Simulation summary

Crystal  Space group  Case  experimental value  Method  Remark  Result
SnSi4C  Imm2  -  -  DFT-LDA  -  lowest optical phonon at the zone centre (negative if imaginary) 90.91 cm⁻¹
TiMoN  P31m  -  -  PET-OMat-S (machine-learned potential)  -  lowest optical phonon at the zone centre (negative if imaginary) 152.4 cm⁻¹
MgZnPoTe  Cc  -  -  GGA-PBEsol  -  lowest optical phonon at the zone centre (negative if imaginary) 39.03 cm⁻¹
SnSi3  P-3m1  -  -  PET-OMAD-S (machine-learned potential)  -  lowest optical phonon at the zone centre (negative if imaginary) 43.83 cm⁻¹
cinnabar-type HgSe  -  -  HgSe (F-43m): refractive index = 3.46 (at 589 nm); HgSe (cubic, F-43m): electronic permittivity = 11  r²SCAN  -  lowest optical phonon at the zone centre (negative if imaginary) 29.86 cm⁻¹; mean electronic relative permittivity 8.636; long-wavelength refractive index (mean over directions) 2.939
InAl4PSb4  R3m  on the lattice of GaAl4PSb4  -  r²SCAN  -  lowest optical phonon at the zone centre (negative if imaginary) 30.07 cm⁻¹
SnGeSi6  Pmm2  under 3 GPa pressure  -  HSE  -  lowest optical phonon at the zone centre (negative if imaginary) 75.18 cm⁻¹
La3CuAl3Si2  P-62m  -  -  PET-OMat-S (machine-learned potential)  -  lowest optical phonon at the zone centre (negative if imaginary) 87.87 cm⁻¹
ZrAuAl  P63/mmc  -  -  GGA-PBEsol  -  lowest optical phonon at the zone centre (negative if imaginary) -48.74 cm⁻¹
LaAlGa2O6  R-3  -  -  GGA-PBEsol  -  lowest optical phonon at the zone centre (negative if imaginary) 99.92 cm⁻¹; mean electronic relative permittivity 3.809; long-wavelength refractive index (mean over directions) 1.952; birefringence (extraordinary less ordinary index) 0.050
L12 TiPd3  -  -  -  EAM (force field)  -  lowest optical phonon at the zone centre (negative if imaginary) 121.6 cm⁻¹
Ga3AlAs2Bi2  Pmm2  -  -  PET-OMat-S (machine-learned potential)  metallic, and in good metals electrons carry most of the heat; the lattice part leaves out scattering by electrons, so may be too high  lowest optical phonon at the zone centre (negative if imaginary) 35.71 cm⁻¹; mean lattice thermal conductivity at 300 K 8.175 W/(m K); mean lattice thermal conductivity at 300 K with a single isotope of each element 8.220 W/(m K)
MnCo4Al2In  Pmmm  -  -  HSE  doubtful  lowest optical phonon at the zone centre (negative if imaginary) -446.4 cm⁻¹
TaAu3  Pmmn  -  -  MACE-MPA-0 (machine-learned potential)  -  lowest optical phonon at the zone centre (negative if imaginary) 54.08 cm⁻¹
Sn2O3  C2/m  biaxially strained by +2% in the (001) plane, cell otherwise fixed  -  r2SCAN+D3(BJ)  -  lowest optical phonon at the zone centre (negative if imaginary) 56.79 cm⁻¹
Sc2ZnTiO6  R-3  -  -  r²SCAN  -  lowest optical phonon at the zone centre (negative if imaginary) 123.6 cm⁻¹; mean electronic relative permittivity 4.921; long-wavelength refractive index (mean over directions) 2.218; birefringence (extraordinary less ordinary index) 0.035
Mg2ZrN2  P-3m1  under uniaxial strain of -1% in the [0001] direction  -  HSE  -  lowest optical phonon at the zone centre (negative if imaginary) 164.8 cm⁻¹
Ca3MgPSbI2  Pm  -  -  GGA-PBEsol  -  lowest optical phonon at the zone centre (negative if imaginary) 50.42 cm⁻¹
TaNbTiN3  Amm2  -  TaNbTiN3 (alloy, Fm-3m): electron–phonon coupling constant = 0.61 (by McMillan's formula, McMillan formula from Tc and calorimetric Debye temperature)  GGA-PBEsol  -  lowest optical phonon at the zone centre (negative if imaginary) 148.9 cm⁻¹; electron-phonon coupling constant λ 0.280; electrons' mean free path at 300 K 5.825 nm
W5Mo4  I4/mmm  (100) plane strained biaxially by -2%  -  r²SCAN  -  lowest optical phonon at the zone centre (negative if imaginary) 124.7 cm⁻¹
SrPdAg4  P-6m2  -2% biaxial strain in the (10-10) plane  -  r²SCAN  -  lowest optical phonon at the zone centre (negative if imaginary) 55.47 cm⁻¹
TaNiGa  I4mm  -  -  GGA-PBEsol  -  lowest optical phonon at the zone centre (negative if imaginary) 140.5 cm⁻¹; resistivity from phonons at 300 K (in the basal plane) 16.88 μΩ cm; resistivity from phonons at 300 K (along c) 13.41 μΩ cm; electron-phonon coupling constant λ 0.336; electrons' mean free path at 300 K 8.488 nm
ZnAs2  Pna21  on the lattice of ZnP2  -  PET-MAD-S 1.6 (machine-learned potential)  -  lowest optical phonon at the zone centre (negative if imaginary) 35.94 cm⁻¹
Hf2SnSe6  P-3m1  +1% biaxial strain in the (0001) plane  -  r2SCAN+D3(BJ)  -  lowest optical phonon at the zone centre (negative if imaginary) 17.06 cm⁻¹